{"formula": "KCdCO3F", "sg": "P-6m2", "case": "at 6 GPa", "xc": "DFT-LDA", "calculated band gap [eV]": 2.09, "measured": "KCdCO3F (P-6m2) at ambient pressure: optical gap 5.46 eV (powder, UV-vis diffuse reflectance)"}
{"formula": "triclinic C14H4O12", "sg": "P-1", "xc": "rVV10", "calculated band gap [eV]": 1.81}
{"formula": "tetragonal Fe7Pt", "sg": "I4/mmm", "xc": "optB86b-vdW", "magnetization M [μB per atom]": 2.35}
{"formula": "cubic AsS2", "sg": "Pa-3", "xc": "DFT-LDA", "electronic density of states near the Fermi level (within about 0.4 eV) [states/eV per atom]": 0.699}
{"formula": "γ-MoNi3", "xc": "HSE", "Debye temperature Θ_D from the average sound velocity [K]": 476.1}
{"formula": "triclinic Ag3AuHg2O8", "sg": "P-1", "case": "+2% strain applied along the [100] axis", "xc": "r2SCAN+D3(BJ)", "calculated direct band gap [eV]": 1.010}
{"formula": "monoclinic TeAsI", "sg": "P21/m", "case": "+2.4% biaxial strain parallel to (100)", "xc": "PBEsol+D3(BJ)", "directionally averaged hole effective mass (harmonic mean) [m_0]": 0.739}
{"formula": "monoclinic Zr4N5", "sg": "C2/m", "xc": "HSE", "electronic density of states near the Fermi level (within about 0.2 eV) [states/eV per atom]": 0.173}